compound & symmetry & measured & theory & volume [Å³/atom] \\
\hline
Ca2NiAu & Amm2 & - & DFT (r2SCAN) & 23.5 \\
rhombohedral Co3 Ir1 Zr2 & R-3m, #166 & - & DFT (r2SCAN) & 14.9 \\
rhombohedral Al1 Co8 Ga3 Mn4 & R-3m, #166 & - & DFT (r2SCAN) & 11.6 \\
Pu2C3 & I-43d & volume = 13.46 Å³/atom (diffraction) & DFT (r2SCAN) & 14.2 \\
tetragonal Ga4 Ir3 Mg1 Sr2 & P-4m2, #115 & - & DFT (r2SCAN) & 19.8 \\
trigonal Cr1 Ga1 Mn1 N1 & P-3m1, #164 & - & DFT (r2SCAN) & 11.7 \\
triclinic Co1 Cu2 O6 Se1 & P-1, #2 & - & r2SCAN+U & 10.3 \\
hexagonal In1 Sn1 Sr1 & P63/mmc, #194 & - & DFT (r2SCAN) & 31.6 \\
rhombohedral F4 Tl3 & R-3m, #166 & - & DFT (r2SCAN) & 23.4 \\
trigonal Br6 In1 Sm1 Sr1 & P-31c, #163 & - & r2SCAN+rVV10 & 37.5 \\
cubic Ag1 Cr1 Cs2 I6 & Fm-3m, #225 & - & r2SCAN+U+rVV10 & 38.0 \\
monoclinic Ag1 Au3 Ca6 & P21/m, #11 & - & DFT (r2SCAN) & 29.2 \\